## GaAlCu2O4 in P-3m1
MACE-MPA-0 (machine-learned potential) results
average volume per atom: 11 A^3/atom

## Cu4In3AlO8 in P2/m
PBEsol results
remark: doubtful
hole conductivity effective mass (directional harmonic mean): 2.827 mₑ

## BiRuFe2O6 in R3, +3.6% shear strain between [0001] and [1-100]
PBE results
mean distance to the closest neighbouring atom: 1.990 angstrom
shortest center-to-vertex distance in the O coordination polyhedron: 1.923 angstrom
first-shell O bond distance (max.): 2.373 angstrom

## PdIn3 in Pm-3m, on the lattice of PdCd3
PBEsol results
average vF: 11.35 10⁵ m/s
arithmetic mean of the Voigt and Reuss shear moduli: 8.47 GPa
VRH Young's modulus: 24.94 GPa
c11: 195.3 GPa
c12: 129.4 GPa
c44: 1.71 GPa

## NiFe2Ru in P4/mmm
SevenNet-0 (machine-learned potential) results
remark: without LO-TO splitting
highest optical phonon frequency at Γ: 243 1/cm

## SnInCu in I4mm
PBE+D3(BJ) results
remark: doubtful
DOS within ~0.2 eV of EF: 0.464 states/eV per atom
average vF: 10.06 10⁵ m/s

## arsenic(III) telluride, nanosheet, +4.8% biaxial strain in its plane
PBE results
hole conductivity effective mass (directional harmonic mean): 1.276 mₑ
strain energy Es: 22.65 meV per atom
average in-plane stress (tensile positive): 1.727 N/m

## SnTiS2Se2 in P3m1
r2SCAN+rVV10 results
remark: doubtful: the gap is so narrow that the bands may be inverted
hole conductivity effective mass (directional harmonic mean): 0.196 mₑ

## VCrS4 in Cmmm, on the lattice of CrMnS4
PBE results
magnetic moment: 0.5 Bohr magnetons per atom

## Mg2ZnO3 in C2/m
PBE results
average volume per atom: 10 A^3/atom

## MnCo10Fe3 in P3m1
PET-OMat-S (machine-learned potential) results
incompressibility: 94 GPa

## β-BiI in C2/m, +4.5% biaxial strain in the (001) plane, other dimensions held
PBE+D3(BJ) results
effective mass of electrons: 0.18 mₑ
expt.: BiI (C2/m): electron mass 0.15 m_e (2.6e+18 carriers per cm³, in the basal plane, Shubnikov-de Haas cyclotron mass)

## FeMnAs2O6 in Cm, +1% biaxial strain in the (001) plane, other dimensions held
PBE results
DOS within ~0.2 eV of EF: 0.303 states/eV per atom
electron spin polarization in an energy window around EF: -53.41 %
max. atomic spin moment ms: 3.858 μB
strain energy Es: 1.257 meV per atom
⟨σ∥⟩ (tension positive): 1.824 GPa

## hcp copper
r2SCAN results
remark: without LO-TO splitting
highest optical phonon frequency at Γ: 255 1/cm

## cubic PbHfO3 in Pm-3m
AM05 results
calculated minimum vertical band gap: 2.448 eV
expt.: PbHfO3 (perovskite, Pbam): band gap 3.4 eV (optical measurement)

## Hf5CN4 in I4/m
PBEsol results
calculated band gap Eg: 0.0 eV

## CuLa2S4 in I4/mmm
SevenNet-0 (machine-learned potential) results
incompressibility: 87 GPa

## Ni3Co3WTi in Pmm2
LDA results
remark: doubtful: it includes the strain energy of another functional's geometry
formation enthalpy: -0.3 eV per atom

## Cr2Cs6O5 in Cm
PBE results
lattice parameter a: 7.722 angstrom
lattice constant b: 12.28 angstrom
cell parameter along the c axis: 7.577 angstrom
crystallographic density Dx: 4.617 g/cm3
mean distance to the closest neighbouring atom: 2.394 angstrom
interaxial angle β in the conventional cell: 100.6 °

## Zn3MgO4 in P3m1, +2% biaxial strain in the (0001) plane, other dimensions held
PET-OMAD-S (machine-learned potential) results
strain energy Es: 8.987 meV per atom
⟨σ∥⟩ (tension positive): 5.843 GPa

## AlGa3As4 in P3m1
MACE-MPA-0 (machine-learned potential) results
remark: without LO-TO splitting
highest optical phonon frequency at Γ: 332 1/cm

## NbTaLi2O6 in Fm-3m, at 5 GPa
mBJ results
remark: doubtful
hole conductivity effective mass (directional harmonic mean): 1.698 mₑ

## In2AlAs3 in P3m1, on the lattice of In2AlSb3
LDA results
calculated band gap Eg: 0.0 eV

## AgNa2KO2 in I4mm
PBEsol results
average volume per atom: 18 A^3/atom

## HfBaH6 in R-3m, at 6 GPa
PBE results
DOS within ~0.2 eV of EF: 0.081 states/eV per atom

## ZnCdSSe in Pmm2, -1% biaxial strain in the (010) plane
PBE results
lowest q = 0 optical phonon frequency ν_opt (minus sign if imaginary): 59.23 1/cm

## WMo in Cmmm, -2% biaxial strain in the (100) plane
PBE results
average volume per atom: 16 A^3/atom

## Al3AuLa in I4mm
SevenNet-0 (machine-learned potential) results
formation enthalpy: -0.7 eV per atom

## TlCsBr3 in Fm-3m
vdW-DF2 results
remark: doubtful: the gap is so narrow that the bands may be crossed or inverted
calculated band gap Eg: 0.1 eV

## hcp metallic lithium
PBEsol results
remark: without LO-TO splitting
highest optical phonon frequency at Γ: 320 1/cm

## AlCuAsCl in R3m, +1.2% biaxial strain in the (0001) plane
HSE03 results
calculated band gap Eg: 2.2 eV

## Cu2O3 in Pn-3m
r2SCAN results
average volume per atom: 10 A^3/atom